DFT results

ordered SnS0.5Se1.5 in C2/m was studied in PET-MAD-S 1.6+D3(BJ) (machine-learned potential), where its bulk elastic modulus equals 36 GPa.
Within PET-OMAD-S (machine-learned potential), a neutral Si vacancy (next to 2 Mo, 5 Si and 3 W) in WMoSi4 in Cmmm (36-atom cell, from the pure elements) is found to have an E_f of 2.23 eV.
Within SCAN, the (100) surface of SnSi2 in I-4m2 (6.2 Å film, hydrogen-capped) is found to have a calculated energy gap of 1.20 eV.
Within PBE+D3, the (010) chalcostibite copper antimony disulfide surface in Pnma (9.6 Å film) is found to have a calculated energy gap of 0.72 eV. In the lab, bulk CuSbS2 (Pnma) shows a band gap of 1.5 eV (approximate).
Within DFT (PBE), Hf3Ge2 in P4/mbm is found to have an a-axis lattice constant of 7.177 Å and a cell length c of 3.702 Å. Measurements on Hf3Ge2 (P4/mbm) find a = 7.06, c = 3.72 Å (U3Si2 type).
Zn_Si in ordered PdGe0.5Si0.5 in P21/m (12.5% Zn) was studied in DFT (PBEsol), where its a-axis lattice constant equals 5.700 Å, its cell length b equals 3.409 Å, its cell length c equals 6.252 Å, its average nearest-neighbor distance at the 8-coordinate dopant site equals 2.635 Å and its per-atom volume change ΔV/V0 equals -0.040 %.
Ba2SrZr2SnO9 in P3m1 was studied in DFT (PBEsol) (remark: doubtful: it includes the strain energy of another functional's geometry), where its ΔEf equals -3.02 eV atom⁻¹.
Cu_Ni (site 2 of 2) in CoNi3Si8 in Pmmm (1 in 6) was studied in DFT-LDA, where its DOS near EF (about ±0.4 eV) equals 0.248 states/eV per atom.
zinc-blende ZnS in F-43m was studied in r2SCAN+D3(BJ), where its modulus of rigidity (Hill average) equals 36.73 GPa, its Young's modulus E in the Hill approximation equals 96.03 GPa, its elastic stiffness c11 equals 112.2 GPa, its elastic stiffness c12 equals 68.37 GPa, its elastic stiffness c44 equals 51.93 GPa and its ν_VRH equals 0.307. Experiment gives it a shear modulus of 32.3 GPa (sphalerite), a Young's modulus of 74.5 GPa (zinc blende), a C11 of 104.62 GPa (β, single crystal), a C12 of 64.6 GPa (cubic), a C44 of 45.58 GPa (zincblende) and a Poisson's ratio of 0.28 (multispectral grade).
A freestanding sheet of ordered InSe0.5S0.5 in R3m (1 layer) was studied in PBE+D3(BJ) (remark: doubtful), where its hole conductivity effective mass (directional harmonic mean) equals 3.849 m_0.
Within DFT-LDA, a sheet of SnSSe in Cm (1 layer) is found to have a calculated energy gap of 0.85 eV. Experiment gives SnSSe (alloy, P-3m1) a band gap of 1.59 eV (nanostructure, diffuse reflectance).
Ga5AlP2As4 in Pm was studied in HSE06@PBE, where its calculated widest band gap in the vicinity of the Fermi level equals 1.850 eV and its calculated E_gap (HOMO-LUMO) equals 1.850 eV.
Within DFT (PBEsol), CdCoO2 in R-3m is found to have a calculated energy gap of 0.00 eV.
the (001) pyrite-type palladium diantimonide surface (6.6 Å film) was studied in DFT (PBE), where its mean NN distance equals 2.601 Å, its film thickness t from the outermost nuclear positions equals 4.434 Å and its minimum distance between any two atoms equals 2.596 Å.
Within optB88-vdW, the (0001) surface of Nb3Te4 in P63/m (9.1 Å film) (remark: doubtful: it includes the strain energy of another functional's geometry) is found to have a surface energy of 0.95 J m-2.
Within r2SCAN meta-GGA, a neutral Te vacancy in a sheet of Al2TeSe (36-atom cell) (remark: doubtful) is found to have an E_vac − E_VBM of 5.48 eV.